Computed values

Hf3TiGa4Sb4 (I4mm) by r2SCAN+SOC -> formation energy -0.36 eV per atom
normal spinel Mg2SnO4 (Fd-3m) by DFT-r2SCAN -> formation energy -2.52 eV per atom
ilmenite CdSnO3 (R-3), -1.5% uniaxial strain along [11-20] by DFT-PBEsol -> volume 12.9 Å³ per atom
matlockite-type PbFBr, in the PbFCl lattice by r2SCAN+SOC -> theoretical band gap 2.66 eV
PdO2F2 (P-1) by TASK -> mean electron effective mass 2.52 electron masses
NiCu4 (I4/m), -2.4% (001) biaxial strain by PET-OMAD-S (machine-learned potential) -> lowest optical phonon at the zone centre (negative if imaginary) 173.9 cm⁻¹
MoAs2 (molybdenum diarsenide) (C2/m), at p = 20 GPa by DFT-r2SCAN -> lattice constant a 8.813 Å, lattice constant b 3.179 Å, lattice constant c 7.510 Å, density 8.904 g/cm³, mean distance to the nearest neighbour 2.459 Å, shortest distance from Mo to its first shell of neighbours 2.499 Å [observed: MoAs2 (monoclinic OsGe2-type, C2/m): a = 9.062, b = 3.296, c = 7.715 Å (C12/m1 setting, powder XRD, on the paper's own axes)]
Al3Au4Zn (P4/mmm) by DFT-HSE06 -> theoretical band gap 0.00 eV
In4SbPBi2 (I-4), +3% (001) biaxial strain, out-of-plane dimension fixed by DFT-r2SCAN (remark: without LO-TO splitting) -> highest zone-center phonon frequency 263 cm⁻¹
K3Na6As2P (Immm) by HSE03 -> theoretical band gap 1.18 eV
Ag2In3 (P-3m1) by MACE-MPA-0 (machine-learned potential) -> formation energy 0.00 eV per atom
Ti2N2O (Cmc21) by DFT-PBEsol -> long-wavelength refractive index (mean over directions) 2.455
V3Co4Zn (R-3m), in the Ti3Co4Zn lattice by BEEF-vdW -> net magnetic moment 0.63 μB per atom
CaCu4In (F-43m) by WC -> density of states within about 0.2 eV of the Fermi level 0.467 states/eV per atom
ordered Ta1.5Nb0.5Co (Fmm2) by PET-OMat-S (machine-learned potential) -> bulk modulus 209 GPa
Sr2Zn3NiSi4N2 (C222) by PET-OMat-S (machine-learned potential) -> bulk modulus 87 GPa
Cs2CoS2F (P-3m1) by PET-OMAD-S (machine-learned potential) -> lowest optical phonon at the zone centre (negative if imaginary) 50.70 cm⁻¹
CaTlSCl (R3m) by DFT-HSE06 -> theoretical smallest direct gap 3.849 eV
ordered Cs0.5Li0.5S (Imm2) by DFT-r2SCAN (remark: doubtful: it relaxed to a cell whose proportions differ from the given one's by over 8%) -> volume 37.0 Å³ per atom
BaAu2SnS2Se2 (C2) by DFT-r2SCAN -> mean electron effective mass 0.40 electron masses
Zn3Al3SbAs2Se3 (Cm) by PET-MAD-S 1.6 (machine-learned potential) -> volume 23.9 Å³ per atom
Au2InSn (I-4m2), in the Au2PdSn lattice by DFT-HSE06 -> density of states within about 0.2 eV of the Fermi level 0.295 states/eV per atom, mean Fermi velocity 12.08 10⁵ m/s
Zr2TaRh (Cmmm) by DFT-PBEsol -> density of states within about 0.4 eV of the Fermi level 0.888 states/eV per atom
SnGe8C3 (Pmm2) by DFT-r2SCAN -> formation energy 0.75 eV per atom